DFT results

orthorhombic Mg2Pd2Ga in No. 71 by PET-OMat-S (machine-learned potential) => volume 17.9 Å³ per atom
tetragonal SrAuZn2Sn in No. 107 by r²SCAN+SOC => volume 22.6 Å³ per atom
trigonal BaCu2GeS4 in No. 152, +0.8% biaxial strain in the (0001) plane by r2SCAN meta-GGA => volume 21.8 Å³ per atom; vs experiment: unstrained BaCu2GeS4 (P31): volume 21.65 Å³/atom (diffraction)
orthorhombic Zr2Ta2SiGe in No. 74 by GAM => volume 18.0 Å³ per atom
wurtzite InAs in P63mc by HSE06 hybrid DFT => volume 28.4 Å³ per atom; vs experiment: InAs (F-43m): volume 27.79 Å³/atom (diffraction)
tetragonal Au5Al3 in No. 123 by GGA-PBEsol => volume 16.1 Å³ per atom
GaAl4N5 in I-4, at 2.5 GPa by r2SCAN meta-GGA => volume 10.5 Å³ per atom
orthorhombic W3ZnCd2Al6 in No. 69 by r2SCAN meta-GGA => volume 15.7 Å³ per atom
tetragonal LaPt2Ge2 in No. 139 by GAM => volume 20.1 Å³ per atom
monoclinic In2AlGaSe4 in No. 5 by GGA-PBEsol => volume 25.0 Å³ per atom
orthorhombic Ir2RhAg in No. 25 by PET-OMat-S (machine-learned potential) => volume 15.1 Å³ per atom
cubic MgIr2 in No. 227 by MS0 => volume 15.9 Å³ per atom; vs experiment: MgIr2 (P63/mmc): volume 16.17 Å³/atom (diffraction)
hexagonal Ag3B in No. 182 by SCAN => volume 15.2 Å³ per atom
L12 TiPd3 in Pm-3m, -2% biaxial strain in the (001) plane by revTPSS => volume 14.2 Å³ per atom; vs experiment: unstrained TiPd3 (Pm-3m): volume 13.94 Å³/atom (diffraction)
cubic BeHg3Te4 in No. 215 by SOGGA => volume 30.6 Å³ per atom
TaPt2 in Cmcm by HSE06 hybrid DFT => volume 16.0 Å³ per atom; vs experiment: volume 15.90 Å³/atom (diffraction)
orthorhombic Hg3ZnSeTe3 in No. 25, +1.6% biaxial strain in the (001) plane by r2SCAN meta-GGA => volume 32.5 Å³ per atom
orthorhombic Co9CuPd2 in No. 71 by GGA-PBEsol => volume 11.3 Å³ per atom
cubic La3SnO in No. 221, -0.8% biaxial strain in the (001) plane by DFT-LDA => volume 24.5 Å³ per atom
hexagonal cadmium(II) selenide, -2% biaxial strain in the (10-10) plane by GGA-PBEsol => volume 27.6 Å³ per atom; vs experiment: unstrained CdSe (P63mc): volume 28.05 Å³/atom (diffraction)
HgSnSe in Cmme, at 4.5 GPa by PET-OMAD-S (machine-learned potential) => volume 23.4 Å³ per atom
rhombohedral Ba4CaSe5 in No. 166 by MACE-MPA-0 (machine-learned potential) => volume 35.0 Å³ per atom
orthorhombic trilithium bismuthide in No. 71 by GGA-PBEsol => volume 18.3 Å³ per atom
Hf4CF3 in Pm-3m by DFT-LDA => volume 12.7 Å³ per atom